Cs₂Al₄Sb₃Te₂I (space group P4̄m2) | r2SCAN+rVV10 | bulk modulus: 33 GPa
lanthanum copper sulfide (LaCuS₂) (space group P2₁/c) | r²SCAN | volume: 21 Å³/atom; vs experiment: volume = 20.86 Å³/atom (diffraction)
potassium barium bismuth iodide (KBa₂BiI₂) (space group P3̄m1) | r2SCAN+rVV10 | formation energy: -1.6 eV/atom
cesium yttrium tantalum oxide (CsY₄TaO₉) (space group P2₁/m) | r2SCAN+rVV10 | formation energy: -3.5 eV/atom